Q: What does optB88-vdW give for HfMoSi [Fmmm]?
A: The theoretical energy gap is 0.00 eV.

Experimentally, Nb5Ni (Fd-3m) has a volume of 16.44 Å³/atom (diffraction).
Task: estimate the HSE06 result for Nb5Ni [P4/mmm].
Answer: cell volume per atom 16.6 Å^3/atom

Task: estimate the r2SCAN result for Al2CO (aluminium monoxycarbide) [I-42d].
Answer: reciprocal of the direction-averaged inverse hole effective mass 1.310 m₀ and energy relative to the R-3m phase 20.30 meV/atom

Q: What does WC give for TlRhF6 [R-3] (remark: doubtful)?
A: The reciprocal of the direction-averaged inverse hole effective mass is 5.710 m₀.

Experimentally, unstrained SiC (3C, F-43m) has a smallest direct gap of 5.8 eV (X5v-X1c critical point transition, assigned with band calculation, reflectivity).
Q: What does HSE06 give for SiC [P42/mnm] (-1% uniaxial strain along [100])?
A: The theoretical smallest direct gap is 3.813 eV.

Q: What does r2SCAN+rVV10 give for β-hafnium molybdate?
A: The cell volume per atom is 12.7 Å^3/atom.

Q: What does PBEsol give for MnIr2 [Cmmm] (+3.6% uniaxial strain along [010])?
A: The density of states within about 0.2 eV of the Fermi energy is 0.953 states/eV per atom, the degree of spin polarisation around E_F is 34.68 % and the maximum local spin moment is 2.569 μ_B.

Task: estimate the MS-B86bl result for PdInSn [F-43m].
Answer: cell volume per atom 22.0 Å^3/atom

Task: estimate the r2SCAN result for FeCo4Mn [P6/mmm] (remark: doubtful).
Answer: density of states within about 0.2 eV of the Fermi energy 0.828 states/eV per atom, degree of spin polarisation around E_F -47.25 % and maximum local spin moment 3.878 μ_B

Task: estimate the PBEsol result for Hf2WSe2Te4 [P3m1] (remark: doubtful: it includes the strain energy of another functional's geometry).
Answer: formation enthalpy -0.65 eV atom⁻¹

Q: What does PBEsol give for YAgSn2S4 [P2/m] (-1% uniaxial strain along [001])?
A: The theoretical smallest direct gap is 0.627 eV.

Task: estimate the PBEsol result for ScNb2Mn3 [P4/mmm] (at 2 GPa).
Answer: min. optical phonon freq. at Γ (imag. as negative) 85.19 cm^-1

Q: What does HSE06 give for AlInGaBAs4 [Pm]?
A: The highest zone-center phonon frequency of the computed cell is 583.5 cm^-1 and the formation energy referenced to the Pmm2 phases of In2GaBAs4 and Al2GaBAs4 is 3.887 meV/atom.

Q: What does r2SCAN+rVV10 give for Ag2P2O7 [C2/m]?
A: The formation enthalpy is -1.58 eV atom⁻¹.

Q: What does vdW-DF2 give for ZnSnF6 (zinc hexafluorostannate) [P312]?
A: The c13 is 39.87 GPa, the c33 is 102.8 GPa, the c44 is 36.47 GPa, the isotropic Poisson ratio (VRH) is 0.278, the isotropic aggregate V_P is 4.313 km/s and the polycrystalline shear wave velocity is 2.391 km/s.

Q: What does r2SCAN give for AuCuInGaTe2Se2 [P1]?
A: The cell volume per atom is 27.4 Å^3/atom.

Task: estimate the r2SCAN+rVV10 result for LiMn3S4F2 [P-3m1] (+2% uniaxial strain along [11-20], other dimensions held).
Answer: density of states within about 0.2 eV of the Fermi energy 0.264 states/eV per atom, degree of spin polarisation around E_F 97.02 %, maximum local spin moment 4.158 μ_B, ΔE vs. the undeformed cell 2.298 meV/atom and uniaxial normal stress (compression negative) 2.291 GPa

Q: What does TM give for Hg4ZnS3Se2 [R3m]?
A: The cell volume per atom is 25.8 Å^3/atom.

Q: What does r2SCAN give for AuAs [I4/mmm]?
A: The cell volume per atom is 20.3 Å^3/atom.

Task: estimate the GW (G0W0 from PBE) result for AlVO4 (aluminum orthovanadate) [F-43m] (at 4.5 GPa).
Answer: theoretical smallest direct gap 6.954 eV

Task: estimate the r2SCAN result for CdZn3S2Se2 [Amm2].
Answer: formation enthalpy -0.86 eV atom⁻¹

Q: What does r2SCAN give for SrPtO3 [Cmcm]?
A: The bulk modulus B_0 is 163 GPa.

Task: estimate the PBEsol result for Ca2ZnCd3Ga2Al2 [C2] (+2.25% shear strain between [001] and [010]).
Answer: min. optical phonon freq. at Γ (imag. as negative) 48.60 cm^-1

Task: estimate the r2SCAN result for Li2Au2SnPbO4 [C2].
Answer: cell volume per atom 15.9 Å^3/atom

Task: estimate the rSCAN result for Ag3SeO4F [P-43m].
Answer: cell volume per atom 14.6 Å^3/atom

Task: estimate the r2SCAN0 result for SrB2PtO6 [R-3] (+3% biaxial strain in the (11-20) plane, other dimensions held).
Answer: theoretical energy gap 4.88 eV

Q: What does PBEsol give for KS (dipotassium disulfide) [P-6m2] (remark: without LO-TO splitting)?
A: The maximum zone-center phonon frequency (no LO-TO splitting) is 441 cm^-1.

Q: What does WC give for Ga2BP3 [I-4m2] (remark: doubtful: it includes the strain energy of another functional's geometry)?
A: The formation enthalpy is -0.23 eV atom⁻¹.

Q: What does rVV10 give for ZrMoS4 [Pmmn]?
A: The bulk modulus B_0 is 50 GPa.

Task: estimate the rSCAN result for Ge2PtSe3S3 [Cm] (remark: doubtful: it includes the strain energy of another functional's geometry).
Answer: formation energy referenced to the C2/m phases of Ge2PtS6 and Ge2PtSe6 14.86 meV/atom

Task: estimate the r2SCAN result for VP4 [C2/c] (-1.6% biaxial strain in the (100) plane).
Answer: theoretical energy gap 0.00 eV

Q: What does SevenNet-0 (machine-learned potential) give for CuGeF6 [P-1]?
A: The bulk modulus B_0 is 26 GPa.